{"formula": "LiNbO3-type ZnTiO3", "sg": "R3c", "case": "Al substituting for Zn, 12.5% Al", "xc": "GGA-PBEsol", "net spin magnetisation per cell [μB]": 1, "largest on-site spin moment [μB]": 0.149}
{"formula": "ordered Sn0.3Ge0.4Si0.3", "sg": "P1, #1", "case": "neutral tin on the germanium site (SnGe) (next to 2 Ge, 1 Si and 1 Sn), 30-atom simulation cell, with respect to the elemental phases", "xc": "r²SCAN", "E_f [eV]": 0.16}
{"formula": "barium orthotitanate", "sg": "I4/mmm, #139", "case": "(001) face, thickness t = 13.5 Å", "xc": "HSE06", "valence band maximum below the vacuum level [eV]": 4.15}
{"formula": "rammelsbergite (nickel diarsenide)", "sg": "Pnnm, #58", "case": "(010) face, thickness t = 14.4 Å", "xc": "r²SCAN", "DOS near E_F (about ±0.2 eV) [states/eV per atom]": 0.394}
{"formula": "elpasolite cesium sodium yttrium fluoride", "sg": "Fm-3m, #225", "case": "substitutional scandium impurity at the yttrium site (ScY), 1 out of 4", "xc": "r²SCAN", "a-axis lattice constant [Å]": 8.969, "average distance from the dopant site to its 6 nearest neighbors [Å]": 2.042, "relative change in mean atomic volume [%]": -1.448}
{"formula": "wurtzite AlN", "sg": "P63mc", "case": "(10-10) surface, 13.5 Å film", "xc": "PBEsol+D3(BJ)", "valence band maximum below the vacuum level [eV]": 5.72, "experiment": "AlN (P63mc): ionisation energy 9.5 eV (air-exposed epitaxial film, unchanged after sputter and anneal, synchrotron ARUPS)"}
{"formula": "Nb2Cr2CN", "sg": "P4mm, #99", "case": "(110) face, thickness t = 6.4 Å", "xc": "LDA", "remark": "doubtful", "DOS near E_F (about ±0.2 eV) [states/eV per atom]": 0.650}
{"formula": "TiV2MoO8", "sg": "P-1", "xc": "HSE06", "computed E_g [eV]": 0.00}
{"formula": "monoclinic InGaO3", "sg": "C2/m", "case": "(001) surface, 17.9 Å film", "xc": "MACE-MPA-0 (machine-learned potential)", "surface energy per unit area [J/m2]": 1.27}
{"formula": "magnesia", "case": "neutral magnesium-site vacancy (VMg), Mg-rich case, periodic cell with 54 atoms", "xc": "GGA-PBEsol", "E_f [eV]": 8.54}
{"formula": "beta-NaFeO2-type magnesium silicon nitride", "case": "(100) face, thickness t = 10.6 Å", "xc": "GGA-PBE", "valence band maximum below the vacuum level [eV]": 4.59}
{"formula": "zinc-blende GaP", "sg": "F-43m", "case": "(110) surface, 11.7 Å film", "xc": "GGA-PBEsol", "valence band maximum below the vacuum level [eV]": 5.36, "experiment": "ionisation energy 6.01 eV ((110) face)"}
{"formula": "MgZn2O3", "sg": "P-3m1, #164", "case": "substitutional antimony impurity at the magnesium site (SbMg), +3% (0001) biaxial strain ({111} of the parent cubic lattice), 1 out of 4 replaced", "xc": "RPBE", "remark": "doubtful: it includes the strain energy of another functional's geometry", "energy of substitution [eV]": 6.94}
{"formula": "Ga3AlIn2N6", "sg": "P31m", "case": "(10-10) surface, 14.8 Å film", "xc": "MACE-MPA-0 (machine-learned potential)", "surface energy per unit area [J/m2]": 1.37}
{"formula": "rutile vanadium dioxide", "sg": "P42/mnm, #136", "case": "(001) face, thickness t = 7.0 Å", "xc": "revPBE", "remark": "doubtful: it includes the strain energy of another functional's geometry", "surface energy per unit area [J/m2]": 1.19}
{"formula": "Co2PdNi2", "sg": "I4mm", "case": "(110) surface, 5.3 Å film", "xc": "MACE-MPA-0 (machine-learned potential)", "surface energy per unit area [J/m2]": 2.03}
{"formula": "MgLiBi", "sg": "F-43m, #216", "case": "(110) face, thickness t = 9.2 Å", "xc": "GGA-PBEsol", "remark": "doubtful: the cells may differ in a second way, such as a distortion that only some of them made, so their differences needn't come from the stated change", "⟨d_NN⟩ [Å]": 2.820, "film thickness t from the outermost nuclear positions [Å]": 7.937, "minimum atomic pair distance r_min [Å]": 2.785}
{"formula": "ferrous oxide", "sg": "P42/mmc, #131", "case": "(101) face, thickness t = 4.9 Å", "xc": "GGA-PBE", "remark": "not the ground state", "⟨d_NN⟩ [Å]": 1.883, "film thickness t from the outermost nuclear positions [Å]": 3.789, "minimum atomic pair distance r_min [Å]": 1.857}
{"formula": "Ru2RhCo2", "sg": "R3m, #160", "xc": "GGA-PBEsol", "DOS near E_F (about ±0.2 eV) [states/eV per atom]": 1.349, "electron spin polarization in an energy window around E_F [%]": -4.40, "largest on-site spin moment [μB]": 1.385}
{"formula": "LaAg2", "sg": "Fd-3m, #227", "xc": "PET-OMAD-S (machine-learned potential)", "longitudinal sound velocity v_l (polycrystalline) [km/s]": 3.187, "shear sound speed (polycrystalline) [km/s]": 1.277, "Debye temperature from elastic constants [K]": 153.2}
{"formula": "B1 hafnium mononitride", "case": "(001) face, thickness t = 13.5 Å", "xc": "BLYP", "E_vac − E_F [eV]": 1.69, "experiment": "HfN (Fm-3m): work function 3.7 eV"}
{"formula": "corundum-type rhodium sesquioxide", "case": "(0001) face, thickness t = 9.4 Å", "xc": "revPBE", "valence band maximum below the vacuum level [eV]": 4.82}
{"formula": "rocksalt lead(II) telluride", "sg": "Fm-3m, #225", "xc": "r2SCAN+rVV10", "longitudinal sound velocity v_l (polycrystalline) [km/s]": 3.160, "shear sound speed (polycrystalline) [km/s]": 1.831, "Debye temperature from elastic constants [K]": 186.4, "experiment": "longitudinal speed of sound 2807 m/s, or 2.807 km/s, transverse speed of sound 1559 m/s, Debye temperature 168 K (rocksalt, single crystal, calorimetric, thermal relaxation calorimetry)"}
{"formula": "ordered Sc0.8Al0.2N", "sg": "C2/m, #12", "case": "(100) face, thickness t = 13.5 Å", "xc": "optB88-vdW", "computed E_g [eV]": 0.00}
{"formula": "ordered CdS0.5Se0.5", "sg": "Cm, #8", "xc": "PBE+D3(BJ)", "remark": "doubtful: it includes the strain energy of another functional's geometry", "E_f [eV/atom]": -0.62}
{"formula": "PtPdSi", "sg": "C2/m, #12", "case": "substitutional gold impurity at the palladium site (AuPd), 1 out of 8", "xc": "LAK", "remark": "doubtful: it includes the strain energy of another functional's geometry", "energy of substitution [eV]": 1.27}
{"formula": "Pb5SSe2Te2", "sg": "R3m, #160", "xc": "GGA-PBE", "remark": "doubtful: it includes the strain energy of another functional's geometry", "E_f [eV/atom]": -0.49}
{"formula": "AgZr2", "sg": "I4/mmm, #139", "xc": "PET-MAD-S 1.6 (machine-learned potential)", "E_f [eV/atom]": -0.10}
{"formula": "CdHgSTe", "sg": "R3m", "case": "(11-20) surface, 8.7 Å film", "xc": "PBE+D3", "computed E_g^dir [eV]": 0.914}
{"formula": "GaSc2InO6", "sg": "R3", "xc": "GGA-PBEsol", "elastic tensor component C44 [GPa]": 73.00, "maximum zone-centre phonon frequency ω_max of the modelled cell [cm-1]": 633.4, "ΔH_mix relative to GaIn3O6 (R3) and GaSc3O6 (R3) [meV per atom]": 13.99, "ν_VRH": 0.325, "longitudinal sound velocity v_l (polycrystalline) [km/s]": 7.260, "shear sound speed (polycrystalline) [km/s]": 3.700}
{"formula": "FeNiB2", "sg": "I-4m2, #119", "case": "neutral interstitial oxygen (O_i), supercell size: 32 atoms", "xc": "GGA-PBEsol", "maximum atomic displacement in the host lattice [Å]": 0.314}
{"formula": "CoFe", "sg": "P2/c, #13", "case": "(001) face, thickness t = 5.7 Å", "xc": "MEAM (force field)", "surface energy per unit area [J/m2]": 2.37}